Within GGA-PBEsol, ZrMoO5 (space group Pm) (+2% biaxial strain in the (010) plane, other dimensions held) is found to have a calculated smallest direct gap of 1.452 eV.
cubic perovskite PbSnO3 (space group Pm-3m) was studied in GGA-PBEsol, where its mean electron mass equals 0.25 m_e.
cubic MnIr3O4F6 (space group Fm-3m) was studied in PBE+U, where its volume equals 11.2 Å³/atom.
pyrite-type ZnSe2 (space group Pa-3) (-3% uniaxial strain along [110]) was studied in PET-OMat-S (machine-learned potential), where its energy relative to the unstrained cell equals 4.354 meV/atom and its uniaxial stress, positive in tension equals -2.224 GPa.
zinc-blende BP was studied in WC, where its hole mass (harmonic mean over directions) equals 0.279 m_e.
zinc-blende AlP (space group F-43m) (-1.6% biaxial strain in the (001) plane) was studied in r²SCAN (remark: without LO-TO splitting), where its top optical phonon equals 452 cm-1. In experiments on unstrained AlP (F-43m), the zone-centre TO phonon is 13.2 THz.
cubic Mg3ZnO4 (space group Pm-3m) (+2% biaxial strain in the (001) plane) was studied in r²SCAN, where its volume equals 9.6 Å³/atom.
Within GGA-PBEsol, hexagonal Ti3P2S3 (space group P-62m) (on the lattice of Hf3P2S3) is found to have a mean distance to the nearest neighbour of 2.485 Å and a mean distance from the Ti site to its 7 nearest neighbours of 2.628 Å.
Within DFT-LDA, tetragonal Bi2O2Se (space group I4/mmm) (at 4.5 GPa) is found to have a hole mass (harmonic mean over directions) of 0.472 m_e. In experiments on Bi2O2Se (I4/mmm) at ambient pressure, the hole mass is 0.3 m_e (single crystal, transverse, ARPES).
Within GGA-PBEsol, tetragonal TaNbC2 (space group P4/mmm) (+0.75% biaxial strain in the (110) plane) is found to have a density of states within about 0.2 eV of the Fermi level of 0.336 states/eV per atom, a mean Fermi velocity of 8.567 10⁵ m/s, an energy relative to the unstrained cell of 2.703 meV/atom and a mean in-plane stress, positive in tension of 6.010 GPa.
Within r2SCAN+rVV10, tetragonal Be2RuPt (space group P4/mmm) (at 8 GPa) (remark: without LO-TO splitting) is found to have a top optical phonon of 529 cm-1.
tetragonal LiLaV2O7 (space group I-4m2) (+1% uniaxial strain along [110]) was studied in r²SCAN, where its mean transverse strain equals -0.459 %.